Computed values

Crystal & Symmetry & Theory & Remark & Result & observed \\
\hline
cubic SiI$_{4}$ & Pa$\bar{3}$, #205 & r2SCAN+D3 & - & atomic volume 43 Å^3/atom & volume = 42.98 Å³/atom (diffraction) \\
C15 TaCo$_{2}$ & Fd$\bar{3}$m, #227 & vdW-DF2 & - & atomic volume 13 Å^3/atom & volume = 12.59 Å³/atom (diffraction) \\
gamma'-MoC & P63/mmc & DFT (PBE) & - & formation energy 0.1 eV/atom & MoC (phase not stated): formation enthalpy = -2 kcal/mol, or -0.0434 eV/atom (298 K) \\
monoclinic NiP$_{2}$ & - & BEEF-vdW & - & unit cell dimension a 6.556 Å; b-axis lattice constant 5.628 Å; unit-cell edge length c 5.650 Å; β angle 119.51 degrees & a = 6.374, b = 5.616, c = 5.629 Å (single crystal, 100 K, single-crystal X-ray diffraction, on the paper's own axes) \\
cubic Co$_{3}$Al$_{2}$Si$_{3}$O$_{12}$ & Ia$\bar{3}$d, #230 & PBE+U & - & formation energy -2.6 eV/atom & - \\
bixbyite Lu$_{2}$O$_{3}$ & - & rVV10 & - & computed E$_{g}$^dir 3.29 eV & band gap = 5.5 eV (optical edge) \\
argyrodite Ag$_{8}$GeS$_{6}$ & - & r2SCAN0 & - & computed E$_{g}$^dir 2.45 eV & band gap = 1.39 eV (single crystal, photocurrent quantum yield spectra) \\
Fe3Al2Si3O12 & Ia-3d & HSE06+D3 & D3 may have made this false & atomic volume 9 Å^3/atom & volume = 9.54 Å³/atom (100 K, diffraction) \\
β-pyrochlore CsOs$_{2}$O$_{6}$ & - & RPBE & - & net magnetization 0.0 μB/atom & - \\
orthorhombic RuGa$_{2}$ & Fddd, #70 & HSE06+D3 & - & computed energy band gap 0.6 eV & optical gap = 0.85 eV (298 K) \\
InN & - & DFT (PBE) & - & formation energy 0.1 eV/atom & formation enthalpy = -4.8 kcal/mol (298 K) \\
cubic Fe$_{2}$GeO$_{4}$ & Fd$\bar{3}$m, #227 & DFT (PBEsol) & - & net magnetization 1.1 μB/atom & - \\